Simulation summary

Formula & Symmetry & System & Functional & Remark & Computed band gap [eV] & experiment \\
\hline
monoclinic S$_{4}$SeSn & P2/m & under 4 GPa & rVV10 & - & 0.68 & - \\
monoclinic As$_{2}$CIn$_{3}$Zr$_{6}$ & Cm & - & optB86b-vdW & - & 0.00 & - \\
LaIr2B2N & I4/mmm & - & r2SCAN-L & - & 0.00 & - \\
skippenite (Bi2Se2Te) & R-3m & - & r2SCANh & - & 1.39 & Bi2Se2Te (alloy, R-3m): band gap = 0.25 eV (ARPES at 10-80 K) \\
monoclinic MgPt$_{2}$Si$_{2}$ & C2/m & - & HSE12 & - & 0.00 & - \\
NbBSe & R-3m & +1.5% uniaxial strain along [1-100] & PBEsol+DMFT & - & 0.00 & - \\
Re2N & P63/mmc & - & TM & - & 0.00 & - \\
Be5Pt & F-43m & +2.25% shear strain between [001] and [110] & DFT-PBEsol & doubtful: so small a gap may close between the k-points & 0.04 & - \\
trigonal Pt$_{2}$Rh & P$\bar{3}$m1 & - & DFT-PBEsol & - & 0.00 & - \\
trigonal BaFeRuSe$_{6}$ & P312 & - & DFT-r2SCAN & doubtful: it relaxed to a cell whose proportions differ from the given one's by over 8% & 0.00 & - \\
triclinic Cd$_{4}$MgSe$_{3}$Te$_{2}$ & P1 & fixed MgZn$_{4}$Te$_{2}$Se$_{3}$ cell & DFT-HSE06 & - & 2.22 & - \\
trigonal GeSi$_{2}$ & P$\bar{3}$m1 & under 0.5 GPa & B3PW91 & - & 1.59 & - \\
orthorhombic Hf$_{2}$Mo & Cmcm & - & WC & - & 0.00 & - \\
monoclinic AgGaP$_{2}$S$_{2}$Se$_{4}$ & C2 & - & HSE06+D3(BJ) & - & 1.65 & - \\
tetragonal ordered SrS$_{0.5}$Se$_{0.5}$ & P4/mmm & -2.25% biaxial strain in (110), no Poisson relaxation & DFT-HSE06 & - & 3.14 & - \\
orthorhombic H$_{2}$IK & Pmmn & - & DFT-r2SCAN & - & 5.09 & - \\
AgInAt4 & I-4 & - & DD-RSH-CAM & - & 2.79 & - \\
rhombohedral BiNaSSe & R3m & - & M06-2X & - & 4.42 & - \\
rhombohedral ordered In$_{0.5}$Al$_{0.5}$N & R$\bar{3}$m & -0.8% equibiaxial strain in (11$\bar{2}$0) & DSH & - & 3.24 & In0.5Al0.5N (alloy, wurtzite, P63mc): optical gap = 2.56 eV (film, sputtered on sapphire, degenerate n-type 10^20-10^21 cm-3, Burstein-Moss shifted) \\
trigonal Ga$_{3}$InPSb$_{3}$ & P3m1 & uniaxially strained by -1% along [0001] & HSE12+SOC & - & 0.27 & - \\
orthorhombic Al$_{2}$GaInN$_{4}$ & Amm2 & - & DFT-PBEsol & - & 1.65 & - \\
monoclinic GaInSSe & C2/m & - & DFT-r2SCAN & - & 1.38 & - \\
BaMgAlSn2 & I-4m2 & +0.75% shear strain between [001] and [100] & TPSS & - & 0.00 & - \\
rhombohedral Al$_{3}$As$_{2}$InSb$_{2}$ & R3m & under 6 GPa & DFT-r2SCAN & - & 1.15 & - \\